Simulation summary

Rh₄₈W₁₅Nb (Fmm2, No. 42) was studied in r2SCAN, where its bulk modulus equals 310 GPa.
Within r2SCAN+rVV10, Ag2BiO3 (Pnn2) is found to have a bulk modulus of 111 GPa.
ordered Zr₀.₀₆₂₅Ti₀.₉₃₇₅N (Im3̄m, No. 229) was studied in r2SCAN, where its bulk modulus equals 291 GPa.
Within r2SCAN, Hf4GeSi7 (P-1) is found to have a bulk modulus of 133 GPa.
Within r2SCAN+rVV10, Tl₂NbTi₃C₂ (P3m1, No. 156) is found to have a bulk modulus of 145 GPa.
Measurements on Si (Cmcm) find a bulk modulus of 91 GPa (powder, synchrotron X-ray diffraction in a diamond anvil cell). Within r2SCAN, open-framework Si (Si24) is found to have a bulk modulus of 84 GPa.
Within r2SCAN+U+rVV10, CrBiO₃ (Pnma, No. 62) is found to have a bulk modulus of 196 GPa.
Cs₃P₂I₉ (P3̄m1, No. 164) was studied in r2SCAN+rVV10, where its bulk modulus equals 16 GPa.
Within r2SCAN, Ta₇RuGa₈F₄₈ (P1, No. 1) is found to have a bulk modulus of 9 GPa.
Within r2SCAN, Bi4O3(BO3)2 (P21/c) is found to have a bulk modulus of 75 GPa.
Fe2Co5Ni5 (C2/m) was studied in r2SCAN, where its bulk modulus equals 210 GPa.
VLi₂O₃ (C2/m, No. 12) was studied in r2SCAN, where its bulk modulus equals 115 GPa.
Within r2SCAN, BaTb2O4 (Pnma) is found to have a bulk modulus of 124 GPa.
Pd₅Ba (P6/mmm, No. 191) was studied in r2SCAN, where its bulk modulus equals 111 GPa.
When GeTe0.5Se0.5 (alloy, R3m) is measured, the bulk modulus is 43 GPa (synchrotron powder XRD in a diamond anvil cell). Within r2SCAN+rVV10, ordered GeTe₀.₅Se₀.₅ (Pm, No. 6) is found to have a bulk modulus of 38 GPa.
Within r2SCAN+rVV10, Al2SnTe (I-42d) is found to have a bulk modulus of 48 GPa.
Ir₈SiAs₂₃ (Pm, No. 6) was studied in r2SCAN, where its bulk modulus equals 144 GPa.
Within r2SCAN+U, Ti₃CaO₇ (Pnma, No. 62) is found to have a bulk modulus of 46 GPa.
Within r2SCAN, Al₈Mg₈SbO₈N₇ (P1, No. 1) is found to have a bulk modulus of 138 GPa.
Mg4CdTe5 (I-4) was studied in r2SCAN+rVV10, where its bulk modulus equals 39 GPa.
CoBaO₂ (P3₁21, No. 152) was studied in r2SCAN, where its bulk modulus equals 91 GPa.
Within r2SCAN, layered perovskite Sr2RuO4 (I4/mmm) is found to have a bulk modulus of 147 GPa.
Within r2SCAN+rVV10, NdCaTe₂ (P4/nmm, No. 129) is found to have a bulk modulus of 52 GPa.
Ga₁₂Pt₇Sr₂ (P6̄, No. 174) was studied in r2SCAN, where its bulk modulus equals 117 GPa.
Within r2SCAN, PtFe₂ (I4/mmm, No. 139) is found to have a bulk modulus of 195 GPa.
Within r2SCAN, LuNiRu (Imma) is found to have a bulk modulus of 166 GPa.
Mn₄Dy₃CaSi₄ (P4mm, No. 99) was studied in r2SCAN, where its bulk modulus equals 78 GPa.
Within r2SCAN+rVV10, Mg2Al2Se4S (P3m1) is found to have a bulk modulus of 41 GPa.
Within r2SCAN+rVV10, InAg₂Y (Fm3̄m, No. 225) is found to have a bulk modulus of 90 GPa.
AuSr₂P (R3̄m, No. 166) was studied in r2SCAN+rVV10, where its bulk modulus equals 36 GPa.
Within r2SCAN+rVV10, SnTl₆Br₈ (Fm3̄m, No. 225) is found to have a bulk modulus of 18 GPa.
Within r2SCAN, TlCuSe2 (I-42d) is found to have a bulk modulus of 54 GPa.